Calculated properties

Calculations on intermetallic Ti5Al11 (No. 99) (uniaxial strain ε = +2.4% along [110]) with EAM (force field) yield a volume of 16.8 Å³ per atom.
With PBEsol, we obtain for MgScTa (I4mm) (on the lattice of MgScZr) a stiffness matrix element C44 of 58.02 GPa.
Calculations on Zr2Ta3NbN2 (P4mm) with sX-LDA yield a theoretical bandgap energy of 0.00 eV.
With PET-OMat-S+D3(BJ) (machine-learned potential), we obtain for CTe2 (Pnma) an enthalpy of formation of 1.18 eV/atom.
With MACE-MPA-0 (machine-learned potential), we obtain for stillwellite-type barium borophosphate a volume of 13.4 Å³ per atom. In experiments on it, the volume is 12.77 Å³/atom (diffraction).
Calculations on Cd6HfO8 (cadmium hafnium oxide) (No. 225) (at 2 GPa) with mBEEF yield a volume of 13.9 Å³ per atom.
With HSE06+D3, we obtain for C2H6Zn (P21/c) (at 3 GPa) (remark: doubtful) a harmonic mean of the directional hole effective masses of 1.706 m₀.
Calculations on SrPbH2O2ClBr (No. 156) with HSE06+BSE yield a refractive index at λ = 589 nm from the Bethe–Salpeter equation of 2.129.
Calculations on CsTlZn2P2 (cesium thallium zinc phosphide) (No. 164) with LDA (remark: doubtful: the gap is so narrow that the bands may be inverted) yield an electron effective mass m* of 0.24 m₀.
Calculations on intermetallic Zr2MnIn (No. 123) with r2SCAN yield a stiffness matrix element C11 of 218.0 GPa, a stiffness matrix element C12 of 63.24 GPa, a stiffness matrix element C13 of 106.2 GPa, a stiffness matrix element C33 of 145.2 GPa, a Poisson's ratio νH in the Hill approximation of 0.334 and a speed of sound (longitudinal, polycrystalline) of 4.951 km s⁻¹.
With PET-OMat-S (machine-learned potential), we obtain for intermetallic MgAu2Ga (No. 225) a volume of 17.7 Å³ per atom. Experiment gives MgAu2Ga (P63/mmc) a volume of 17.91 Å³/atom (297 K, diffraction).
With LDA, we obtain for Ti2SnSe6 (titanium tin selenide) (No. 162) (at 2 GPa) a theoretical bandgap energy of 0.00 eV.
With PBEsol, we obtain for CoNi3Cu2 (P3m1) (-1.2% uniaxial strain along [11-20]) a magnetic moment of 0.53 μ_B/atom.
Calculations on cubic trihafnium tetranitride (No. 220) (uniaxial strain ε = -2.4% along [111]) with PBEsol yield a harmonic mean of the directional hole effective masses of 0.815 m₀, a strain energy per atom of 7.300 meV per atom and a longitudinal stress in uniaxial tension (+) or compression (−) of -9.376 GPa.
Calculations on VHf2TaSi4 (vanadium hafnium tantalum silicide) (No. 47) (at 3 GPa) with WC yield a density of states within about 0.2 eV of the Fermi energy of 0.508 states/eV per atom.
With r²SCAN-L, we obtain for PbMg4S3Se2 (I4mm) a harmonic mean of the directional hole effective masses of 1.061 m₀.
Calculations on 2H-tungsten telluride (No. 194) (uniaxial strain ε = -0.75% along [11-20]) with MN12-SX yield a theoretical Eg^dir of 1.386 eV and an optical transition energy (median) of 4.055 eV.
Calculations on SnGe3S2TeSe (No. 8) (at 0.5 GPa) with PBEsol yield a lattice parameter a of 26.71 Å, a lattice parameter b of 3.960 Å, a length of lattice vector c of 6.826 Å, a density of 5.611 g/cc, a mean nearest-neighbor separation of 2.669 Å and a minimum first-shell distance around Se of 2.625 Å.
Calculations on W2Ru (P-3m1) (on the lattice of V2Ru) with PBEsol yield a density of states within about 0.2 eV of the Fermi energy of 0.900 states/eV per atom, a Voigt–Reuss–Hill shear modulus of 122.4 GPa, a Hill-averaged Young's modulus of 342.8 GPa, a stiffness matrix element C11 of 815.5 GPa, a stiffness matrix element C12 of 519.3 GPa and a stiffness matrix element C13 of 391.7 GPa.
With r2SCAN, we obtain for BaCuSeO6 (No. 149) (using the BaCuTeO6 cell parameters) a density of states within about 0.2 eV of the Fermi energy of 0.548 states/eV per atom.
Calculations on Ba2SrGaO (barium strontium gallium oxide) (No. 123) with MACE-MPA-0 (machine-learned potential) yield a lowest zone-center optical phonon frequency (negative if imaginary) of 38.19 cm-1.
With HSE12, we obtain for intermetallic AgCu2In5 (No. 8) a volume of 20.8 Å³ per atom.
Calculations on sulphur (No. 2) with rSCAN yield a theoretical Eg^dir of 2.458 eV.
Calculations on Pt2B (platinum boride) (No. 58) (at 4 GPa) with mBEEF yield a density of states within about 0.2 eV of the Fermi energy of 0.244 states/eV per atom.
Calculations on TaHf2S2Se4 (No. 8) with vdW-DF3-opt1 yield a volume of 22.4 Å³ per atom.
With rVV10, we obtain for C9H6FNO3Se (No. 2) a volume of 10.8 Å³ per atom.
With PET-OMat-S (machine-learned potential), we obtain for MoWB4 (molybdenum tungsten boride) (No. 166) (ordered, space group R-3m, 0% unlike pairs) a total energy with respect to the R-3m configuration with 14% unlike-atom pairs of 1.357 meV per atom.
Calculations on RbKCu2C4 (rubidium potassium copper carbide) (No. 115) (at 4 GPa) with LDA yield an electron effective mass m* of 0.32 m₀.
With r2SCAN, we obtain for Ga2CS (P-4m2) a volume of 15.8 Å³ per atom.
With HSE06+BSE, we obtain for gamma-TeO2 (P212121) (+2% uniaxial strain along [001], other dimensions held) a 589 nm reflectivity of 16.05 % and a refractive index n (λ = 589 nm) of 2.337. In experiments on unstrained TeO2 (P41212), the refractive index is 2.26 (at 633 nm).
With PBEsol, we obtain for chromium diboride (No. 166) ((10-10) biaxial strain, ε = +2.4%) a density of states within about 0.2 eV of the Fermi energy of 0.431 states/eV per atom, a strain energy per atom of 18.73 meV per atom and an avg. in-plane stress (+ = tension) of 15.63 GPa.
With PBEsol, we obtain for Hf2TiCrN4 (hafnium titanium chromium nitride) (No. 25) ((100) biaxial strain, ε = +1.6%) a volume of 10.5 Å³ per atom.